{"compound": "antifluorite ReK2Cl6", "space_group": "Fm-3m, cubic", "method": "r2SCAN+rVV10", "cell volume per atom [Å³/atom]": 26, "experiment": "volume = 26.64 Å³/atom (diffraction)"}
{"compound": "Hg9AuPd6Te2", "space_group": "P-4m2, tetragonal", "method": "r2SCAN+rVV10", "cell volume per atom [Å³/atom]": 22}
{"compound": "LaNiSb", "space_group": "F-43m", "method": "HSEsol", "cell volume per atom [Å³/atom]": 23}
{"compound": "W2ScGe", "space_group": "I4_1/amd, tetragonal", "method": "r2SCAN meta-GGA", "cell volume per atom [Å³/atom]": 17}
{"compound": "La", "space_group": "P42/mnm", "system": "no spin", "method": "r2SCAN meta-GGA", "cell volume per atom [Å³/atom]": 38, "experiment": "La (Fm-3m): volume = 37.30 Å³/atom (diffraction)"}
{"compound": "Ba2Al2Se5", "space_group": "C2/c", "method": "r2SCAN meta-GGA", "cell volume per atom [Å³/atom]": 31}
{"compound": "h-MnLuO3", "space_group": "P6_3cm, hexagonal", "method": "r2SCAN+U", "cell volume per atom [Å³/atom]": 12, "experiment": "volume = 11.96 Å³/atom (293 K, diffraction)"}
{"compound": "CoF2", "space_group": "Pbcn", "method": "r2SCAN+U", "cell volume per atom [Å³/atom]": 12, "experiment": "CoF2 (P42/mnm): volume = 11.69 Å³/atom (diffraction)"}
{"compound": "MnP2", "space_group": "Pnnm, orthorhombic", "method": "r2SCAN+rVV10", "cell volume per atom [Å³/atom]": 13}
{"compound": "Ni4Ta3Sr3", "space_group": "Cmcm, orthorhombic", "method": "r2SCAN meta-GGA", "cell volume per atom [Å³/atom]": 27}
{"compound": "Y2Sr2O5", "space_group": "P2_1/m, monoclinic", "method": "r2SCAN meta-GGA", "cell volume per atom [Å³/atom]": 15}
{"compound": "LaTiAg6", "space_group": "R3m", "method": "r2SCAN meta-GGA", "cell volume per atom [Å³/atom]": 20}
{"compound": "Pt2GaAlTe5", "space_group": "P-3m1", "system": "no spin", "method": "r2SCAN+rVV10", "cell volume per atom [Å³/atom]": 25}
{"compound": "BiSc2F3", "space_group": "P2/m", "method": "r2SCAN+rVV10", "cell volume per atom [Å³/atom]": 20}
{"compound": "epsilon-CoSi", "method": "r2SCAN meta-GGA", "cell volume per atom [Å³/atom]": 11}
{"compound": "Be4BP", "space_group": "I-4", "method": "r2SCAN meta-GGA", "cell volume per atom [Å³/atom]": 9}
{"compound": "NbRhSrKO6", "space_group": "Fddd, orthorhombic", "method": "DFT (PBEsol)", "cell volume per atom [Å³/atom]": 12}
{"compound": "Al2FeCu2LiO6", "space_group": "R-3m, rhombohedral", "method": "r2SCAN+U", "cell volume per atom [Å³/atom]": 10}
{"compound": "PtRh2Se5", "space_group": "P-1", "method": "r2SCAN+rVV10", "cell volume per atom [Å³/atom]": 20}
{"compound": "Cu4BaO5", "space_group": "C2/m, monoclinic", "method": "r2SCAN meta-GGA", "cell volume per atom [Å³/atom]": 13}
{"compound": "TiZrO3", "space_group": "Pca2_1, orthorhombic", "method": "r2SCAN+U", "cell volume per atom [Å³/atom]": 12}
{"compound": "WCu", "space_group": "P-1", "method": "r2SCAN meta-GGA", "cell volume per atom [Å³/atom]": 14}
{"compound": "Al4Fe2Zn3Te12", "space_group": "I-42m, tetragonal", "method": "r2SCAN meta-GGA", "cell volume per atom [Å³/atom]": 31}
{"compound": "Mg3Si4B6F40", "space_group": "C2, monoclinic", "method": "r2SCAN meta-GGA", "cell volume per atom [Å³/atom]": 14}